Calculated properties

Sb2Te3 (#166), +1.5% isotropic strain within the (0001) plane / PBE+D3(BJ) / mean atomic volume 32 Å^3/atom [measured: unstrained Sb2Te3 (R-3m): volume = 31.97 Å³/atom (302 K, diffraction)]
Cu2Au (#139), under uniaxial strain of +0.5% in the [110] direction / GGA-PBEsol / mean atomic volume 13 Å^3/atom
Nb3Hf5C8 (#123), P4/mmm ordered phase, 17% dissimilar pairs / SevenNet-l3i5 (machine-learned potential) / mean atomic volume 12 Å^3/atom
NiFe2 (#139) / GGA-PBEsol / mean atomic volume 11 Å^3/atom
CdZnSSe (#6), under uniaxial strain of -2% in the [010] direction / Stillinger-Weber (force field) / mean atomic volume 23 Å^3/atom
cubic FeBaO3 (#221), +0.5% isotropic strain within the (001) plane / GGA-PBEsol / mean atomic volume 12 Å^3/atom [measured: unstrained FeBaO3 (R3m): volume = 13.08 Å³/atom (293 K, diffraction)]
LiGaSSe (P3m1) / PBE+D3(BJ) / mean atomic volume 20 Å^3/atom
WTaCSi (#12), +2.4% isotropic strain within the (001) plane / GGA-PBEsol / mean atomic volume 13 Å^3/atom
CuGaRbN2 (#115) / GGA-PBE / mean atomic volume 18 Å^3/atom
BiHgCs2F6 (#225), at p = 3 GPa / SevenNet-l3i5 (machine-learned potential) / mean atomic volume 22 Å^3/atom
AlScGa2O6 (#1), +0.5% isotropic strain within the (100) plane / PET-OMAD-S+D3(BJ) (machine-learned potential) / mean atomic volume 11 Å^3/atom
TiMg2O4 (#164) / MACE-MPA-0 (machine-learned potential) / mean atomic volume 12 Å^3/atom
Li2SbNbO6 (#148) / GGA-PBE / mean atomic volume 11 Å^3/atom
Rb2TeCl3I3 (R3m) / GGA-PBEsol / mean atomic volume 38 Å^3/atom
Mo3WS5Se3 (P3m1), +1.6% biaxial strain in the (0001) plane / GFN1-xTB (tight binding) (remark: doubtful: it relaxed to a cell whose proportions differ from the given one's by over 8%) / mean atomic volume 19 Å^3/atom
double perovskite Pb2MgTeO6 (#225), +0.75% isotropic strain within the (001) plane / r²SCAN / mean atomic volume 13 Å^3/atom [measured: unstrained Pb2MgTeO6 (Fm-3m): volume = 12.79 Å³/atom (diffraction)]